Computed values

crystal  symmetry  case  method  remark  result  experimental value
In6N5As  P31m  neutral V_{In} defect (site 3 of 3), 36 atoms/cell  HSE06 hybrid DFT  -  theoretical widest gap in the density of states around EF 0.258 eV; theoretical occupied-unoccupied gap 0.000 eV  -
(100) Pt4Rh3Ru2 surface  C2/m  21.8 Å thick layer  r2SCAN+SOC  -  theoretical Eg 0.00 eV  -
BiCaBa2O6  R-3  Na_{Ca} defect, sublattice concentration 1/4  vdW-DF2  doubtful: it includes the strain energy of another functional's geometry  ΔE_sub 4.99 eV  -
Cu2Ir8Sr3BaSb6  Fmm2  -  r2SCAN meta-GGA  -  mean nearest-neighbour (NN) distance of barium for a coordination number of 16 3.463 Å  -
ZrHf3S4Te4  Pm  ultrathin sheet, number of layers: 1  DFT-LDA  doubtful  electron work function 5.12 eV  -
RbLiMoO4  P63  -  HSE06 hybrid DFT  -  theoretical Eg 6.22 eV  -
AlB5N6  C2  Ga substituting for B (site 2 of 3), 1 in 20  DD-RSH-CAM  -  theoretical widest gap in the density of states around EF 5.800 eV; theoretical occupied-unoccupied gap 5.800 eV  -
(100) GaRh2BaAs surface  I4mm  6.3 Å thick layer  r2SCAN meta-GGA  -  density of states within about 0.2 eV of the Fermi energy 0.680 states/eV per atom  -
(110) IrTaTi2 surface  P4/mmm  8.7 Å thick layer  HSE03  -  electron work function 4.38 eV  -
PbHfO3 (lead hafnate)  R-3  (11-20) surface plane, 5.6 Å thick layer  HSE12s  -  theoretical direct band gap 4.087 eV  bulk PbHfO3 (perovskite, Pbam): band gap 3.4 eV (optical measurement)
Ga3In3STe5  Cm  ultrathin sheet, number of layers: 1  rVV10  doubtful  VBM depth below vacuum 5.30 eV  -
(100) InPt2U2 surface  P4/mbm  7.7 Å thick layer  PBEsol+D3(BJ)-ATM  not the ground state  electron work function 3.45 eV  -
MoV2Si  Ama2  -  r2SCAN meta-GGA  -  mean atomic volume 13.3 Å³ per atom  -
(101) InNb5 surface  P4/mmm  9.6 Å thick layer  TASK  -  density of states within about 0.2 eV of the Fermi energy 0.657 states/eV per atom  -
alpha-CuI2O6  -  -  r2SCAN+rVV10  -  largest local magnetic moment (spin contribution) 0.703 μB  -
Fe2AlB2  Cmmm  Ni substituting for Fe, 1 in 10  TM  doubtful: it includes the strain energy of another functional's geometry  ΔE_sub 0.49 eV  -
Cu2LaSb2  Cmme  Pb_{Sb} defect (5-fold site), sublattice concentration 1/12  HSE06 hybrid DFT  -  density of states within about 0.4 eV of the Fermi energy 0.198 states/eV per atom  -
In4Se3S  -  sheet  DFT-LDA  doubtful  VBM depth below vacuum 6.19 eV  -
CuScMg2  P4mm  -  MACE-MPA-0 (machine-learned potential)  -  C44 43.60 GPa; Poisson's ratio (Voigt–Reuss–Hill average) 0.242  -
FeMn3S6  R-3  Ti_{Mn} defect (site 1 of 2), sublattice concentration 1/9  PBEsol+DMFT  -  largest paramagnetic-state d-shell local moment at long times 3.783 μB; maximum short-time (τ = 0) d-shell moment 3.932 μB  -
Sr2CdAs2  Cmc21  -  HSE06 hybrid DFT  -  theoretical widest gap in the density of states around EF 1.192 eV; theoretical occupied-unoccupied gap 1.192 eV  -
(010) IrRb4O4 surface  C2/m  9.7 Å thick layer  DFT-LDA  -  total magnetic moment per atom 0.31 μ_B/atom  -
Fe25Al2  I4/mmm  mid pair  r2SCAN meta-GGA  -  density of states within about 0.4 eV of the Fermi energy 0.692 states/eV per atom; spin polarisation of the electronic states near the Fermi level -57.56 %; total magnetization of the cell 66.75 μB; largest local magnetic moment (spin contribution) 2.893 μB  -
(110) AlYSi surface  I41md  4.3 Å thick layer  DFT-LDA  -  specific surface energy 1.37 J m⁻²  -
PbGe4O9 (lead tetragermanate)  P-6c2  -  GGA-PBEsol  -  heat of formation -1.66 eV atom⁻¹  -
PtNiTa  Pmmn  -  optB88-vdW  doubtful: it includes the strain energy of another functional's geometry  heat of formation -0.52 eV atom⁻¹  -
LaBaAsSe  R3m  -  GGA-PBEsol  -  C44 39.49 GPa; Poisson's ratio (Voigt–Reuss–Hill average) 0.257; longitudinal wave velocity of the polycrystalline aggregate 4.059 km s⁻¹; polycrystalline shear wave velocity 2.322 km s⁻¹; ΘD (elastic) 242.6 K  -
Zr2Ni4InGa  P-3m1  -  GGA-PBEsol  -  C33 240.3 GPa; C44 55.61 GPa; Poisson's ratio (Voigt–Reuss–Hill average) 0.330; longitudinal wave velocity of the polycrystalline aggregate 5.371 km s⁻¹; polycrystalline shear wave velocity 2.706 km s⁻¹; ΘD (elastic) 367.1 K  -
half-Heusler BiMgLi  F-43m  -  DFT-LDA  -  theoretical Eg 0.46 eV  band gap 0.4 eV (antifluorite type)
Bi2ScSbTe6  Pm  -  PET-OMAD-S+D3(BJ) (machine-learned potential)  -  mean atomic volume 30.0 Å³ per atom  -
(11-20) Zn2Cd2MgSe5 surface  R3m  4.1 Å thick layer  optPBE-vdW  doubtful: it includes the strain energy of another functional's geometry  specific surface energy 0.37 J m⁻²  -
SrY3Zn4  P4/mmm  neutral Y vacancy (site 3 of 3), 32-atom cell  HSE12s  -  density of states within about 0.4 eV of the Fermi energy 0.574 states/eV per atom  -